Task: estimate the r²SCAN result for rhombohedral CdRhF₆ (R3̄, rhombohedral) (using the HgRhF₆ cell parameters).
Answer: magnetic moment 0.1 μB per atom

Q: What does PBEsol+SOC give for tetragonal NbCo₂Cu (P4/mmm, tetragonal) (using the NbRh₂Cu cell parameters)?
A: The magnetic moment is 0.0 μB per atom.

Q: What does LDA give for cubic WFeCoSi (F4̄3m, cubic) (using the NbFeCoSi cell parameters)?
A: The magnetic moment is 0.6 μB per atom.

Q: What does PBEsol+SOC give for Cs2CoCl4F2 (I4/mmm)?
A: The magnetic moment is 0.1 μB per atom.

Q: What does LDA give for tetragonal FeCo₂AlC (P4/mmm, tetragonal) (under biaxial strain of -2% in the (100) plane)?
A: The magnetic moment is 0.0 μB per atom.

Q: What does HSE06 give for tetragonal Sc₂CrAuC (P4/mmm, tetragonal) (pressurized to 4 GPa)?
A: The magnetic moment is 0.5 μB per atom.

As measured, unstrained Fe2CoGe (F-43m) has a saturation moment per atom of 1.35 μB (polycrystal, 5 K, SQUID magnetometry at 5 T).
Q: What does PBEsol give for tetragonal Fe₂CoGe (P4/mmm, tetragonal) (using the Fe₂SiGe cell parameters)?
A: The magnetic moment is 1.0 μB per atom.

Task: estimate the optB86b-vdW result for hexagonal VFeSb (P6₃/mmc, hexagonal) (uniaxial strain ∥ [11̄00]: -3%) (remark: doubtful).
Answer: magnetic moment 0.1 μB per atom